{"formula": "Zr3BeB5", "sg": "P-62m", "xc": "DFT (r2SCAN)", "−ΔE for reaction with Mg(s) [eV per Mg atom]": 0.00, "mass of Mg taken up in step 1 relative to initial sample mass [%]": 0.0}
{"formula": "cubic NbIr3(100) on tetragonal ZrO2(001)", "xc": "r2SCAN+rVV10", "remark": "this method failed a lab check: work of separation", "work of separation [J/m2]": 2.71}
{"formula": "monoclinic MgWO4(110) on tetragonal HfO2(100)", "xc": "r2SCAN+rVV10", "work of separation [J/m2]": 2.44, "minimum atom–atom distance between film and substrate [Å]": 2.01, "interfacial dipole shift [eV]": 0.620}
{"formula": "Fm-3m BaTe(100) on R32 Ga7Te10(01-12)", "xc": "r2SCAN+rVV10 with HSE06 band edges", "valence band step from Ga7Te10 to BaTe [eV]": -0.358, "conduction band step from Ga7Te10 to BaTe [eV]": 0.198}
{"formula": "cubic SrZrO3(100) on tetragonal CaO2(001)", "xc": "r2SCAN+rVV10", "work of separation [J/m2]": 0.830, "minimum atom–atom distance between film and substrate [Å]": 2.32, "interfacial dipole shift [eV]": -1.04}
{"formula": "Fm-3m BaS(100) on Fm-3m BaSe(100)", "xc": "r2SCAN+rVV10 with HSE06 band edges", "valence band step from BaSe to BaS [eV]": -0.742, "conduction band step from BaSe to BaS [eV]": -0.344}
{"formula": "ZnMnO2", "sg": "Pmc2_1", "xc": "DFT (r2SCAN)", "net magnetization [μB per atom]": 0.00}
{"formula": "cubic TiRe(110) on tetragonal ZrO2(100)", "xc": "r2SCAN+rVV10", "minimum atom–atom distance between film and substrate [Å]": 2.06, "interfacial dipole shift [eV]": 2.06}
{"formula": "Y2O2(O2)", "sg": "P3_121", "xc": "DFT (r2SCAN)", "ΔH_f [eV per atom]": -3.23}
{"formula": "monoclinic InVO4", "sg": "C2/m", "xc": "DFT (r2SCAN)", "volume [Å³/atom]": 13.8, "measured": "InVO4 (Cmcm): volume = 13.53 Å³/atom (diffraction)"}
{"formula": "cubic MgO(100) on hexagonal SrAgP(10-10)", "xc": "r2SCAN+rVV10", "work of separation [J/m2]": 0.487, "minimum atom–atom distance between film and substrate [Å]": 2.35, "interfacial dipole shift [eV]": -0.702}
{"formula": "PbTiO3/CaSn0.5Ge0.5O3 interface on LaAl0.5Ga0.5O3(001)", "xc": "a dielectric-dependent hybrid + spin-orbit coupling", "remark": "this method failed a lab check: barrier for electrons", "conduction band step from PbTiO3 to CaSn0.5Ge0.5O3 [eV]": 0.693}